{"formula": "AlB2-type HfB2", "sg": "P6/mmm", "xc": "PBEsol", "E_f [eV per atom]": -1.1, "experimental value": "formation enthalpy -1.104 eV/atom (298 K, vapour pressure)"}
{"formula": "Heusler Ni2NbGa", "sg": "Fm-3m", "xc": "r²SCAN+D4", "E_f [eV per atom]": -0.4}
{"formula": "Cr3Ir", "sg": "Pm-3n", "xc": "B3LYP", "E_f [eV per atom]": 0.0}
{"formula": "ZnAs", "sg": "Pbca", "xc": "revPBE", "E_f [eV per atom]": -0.1}
{"formula": "C15 ZrV2", "xc": "r²SCAN+D4", "E_f [eV per atom]": 0.1}
{"formula": "β-PbO2", "xc": "HSE06+D3", "E_f [eV per atom]": -0.8, "experimental value": "formation enthalpy -276.6 kJ/mol (tetragonal, 293 K)"}
{"formula": "Mg7Si4O14(OH)2", "sg": "C2", "xc": "SCAN", "E_f [eV per atom]": -2.9}
{"formula": "NaCl-type HfC", "xc": "BEEF-vdW", "E_f [eV per atom]": -0.9, "experimental value": "formation enthalpy -208 kJ/mol (298 K)"}
{"formula": "rock-salt CoO", "xc": "vdW-DF-cx", "E_f [eV per atom]": -0.7, "experimental value": "formation enthalpy -238.9 kJ/mol, or -1.238 eV/atom (cubic, 298 K)"}
{"formula": "BaGa2Ge2O8", "sg": "P21/c", "xc": "BLYP", "E_f [eV per atom]": -2.1}
{"formula": "L12 Pd3Pb", "xc": "HSE06, corrected for spin-orbit coupling", "E_f [eV per atom]": -0.4, "experimental value": "formation enthalpy -118 kJ/mol (give or take 0.032, by direct synthesis calorimetry)"}
{"formula": "CsTa3O6(SeO3)2", "sg": "P-3m1", "xc": "HSE06+D3", "E_f [eV per atom]": -2.2}
{"formula": "D03 Mn3Si", "xc": "LDA", "E_f [eV per atom]": -0.3, "experimental value": "formation enthalpy -110.5 kJ/mol (cubic, 298 K)"}
{"formula": "CuHg(SeO3)2", "sg": "P21/c", "xc": "RPBE", "remark": "it relaxed far from the starting structure", "E_f [eV per atom]": -0.5}
{"formula": "Cs2SnP2Se6", "sg": "P21/c", "xc": "r²SCAN+rVV10", "E_f [eV per atom]": -0.7}
{"formula": "MnGa4", "sg": "Im-3m", "xc": "vdW-DF-cx", "E_f [eV per atom]": -0.2}
{"formula": "AlB2-type VB2", "xc": "PBEsol", "E_f [eV per atom]": -0.8, "experimental value": "formation enthalpy -203.9 kJ/mol (hexagonal)"}
{"formula": "orthorhombic LiCuVO4", "xc": "LDA", "E_f [eV per atom]": -2.1}
{"formula": "eta-AuSn4", "sg": "Ccce", "xc": "r²SCAN, corrected for spin-orbit coupling", "E_f [eV per atom]": 0.0, "experimental value": "AuSn4 (η, PtSn4 type, Aea2): formation enthalpy -39.5 kJ/mol"}
{"formula": "CaMg2Bi2", "sg": "P-3m1", "xc": "B3LYP", "E_f [eV per atom]": -0.8}
{"formula": "rynersonite (CaTa2O6)", "xc": "revPBE+D3", "E_f [eV per atom]": -2.9}
{"formula": "Tl4PbTe3", "sg": "I4/mcm", "xc": "r²SCAN-L", "E_f [eV per atom]": -0.4}
{"formula": "LuMnO3", "sg": "P63cm", "xc": "vdW-DF2", "E_f [eV per atom]": -3.0}
{"formula": "KY(TeO3)2", "sg": "Pnma", "xc": "r²SCAN", "E_f [eV per atom]": -2.0}
{"formula": "Fe2P-type Pt2Ge", "sg": "P-62m", "xc": "r²SCAN, corrected for spin-orbit coupling", "E_f [eV per atom]": -0.3}
{"formula": "Cu2ZnSnS4", "sg": "I-4", "xc": "revPBE", "E_f [eV per atom]": -0.4, "experimental value": "formation enthalpy -468 kJ/mol, or -0.606 eV per atom (at 298 K, by reaction calorimetry from simple sulphides)"}
{"formula": "delafossite CuGaO2", "sg": "R-3m", "xc": "revPBE", "E_f [eV per atom]": -1.2}
{"formula": "higher manganese silicide Mn15Si26", "xc": "r²SCAN", "E_f [eV per atom]": -0.2}
{"formula": "cubic Lu2O3", "xc": "r²SCANh", "E_f [eV per atom]": -3.9, "experimental value": "formation enthalpy -1878.2 kJ/mol (cubic, 298 K)"}
{"formula": "rhombohedral Bi2Se3", "sg": "R-3m", "xc": "r²SCAN0", "E_f [eV per atom]": -0.4, "experimental value": "formation enthalpy -33.9 kcal/mol (298 K, vapour pressure)"}
{"formula": "AuSe", "sg": "C2/m", "xc": "revPBE", "remark": "it relaxed far from the starting structure", "E_f [eV per atom]": -0.2, "experimental value": "formation enthalpy -3.9 kJ/mol (β, 298 K)"}
{"formula": "HgCl2", "sg": "Pnma", "xc": "PBE+D3", "E_f [eV per atom]": -0.7, "experimental value": "formation enthalpy -224.3 kJ/mol (orthorhombic)"}